Computed values

crystal; space group; observed; functional; lattice constant a [Å]; lattice constant c [Å]
tetragonal gamma-lithium aluminum oxide; -; a = 5.168, c = 6.256 Å (single crystal, 298 K, single-crystal neutron diffraction); r2SCAN+D4; 5.143; 6.227
α-cobalt; P6₃/mmc; a = 2.51, c = 4.07 Å (hcp); MS2; 2.464; 4.080